Simulation summary

We ran PET-OMAD-S (machine-learned potential) on silver telluride in P2_12_12_1, orthorhombic and found that its mean atomic volume is 22.1 Å3/atom. Measurements on Ag2Te (P21/c) find a volume of 22.56 Å³/atom (297 K, diffraction).
We ran PBEsol on KBe4As3 in P4/mmm, tetragonal and found that its mean atomic volume is 17.1 Å3/atom.
When V2Ni3Pd in Pmm2, orthorhombic is calculated with r2SCAN, the E_form is -0.21 eV atom⁻¹.
We ran r2SCAN on IrCuAl4 in C2/m, monoclinic and found that its mean atomic volume is 14.1 Å3/atom.
When silver lanthanum molybdate in I-4, tetragonal is calculated with MVS, the theoretical band gap E_g is 3.12 eV.
We ran rVV10 on ordered Hf3Te1.5Se0.5 in Amm2, orthorhombic and found that its mean atomic volume is 24.9 Å3/atom.
We ran r2SCAN+D3(BJ) on ordered TaTe1.5Se0.5 in P-3m1, trigonal and found that its density of states within about 0.4 eV of the Fermi energy is 0.510 states/eV per atom, its ω_max(Γ) of the simulation cell is 231.7 cm^-1 and its mixing energy relative to TaSe2 and TaTe2 in the P-3m1 structure is 7.681 meV atom⁻¹.
When Sr2AlO4 in I4/mmm, tetragonal is calculated with PBEsol (remark: doubtful: the average over energy may be far from the value at the Fermi level itself, and can even change the other way), the density of states within about 0.2 eV of the Fermi energy is 1.043 states/eV per atom.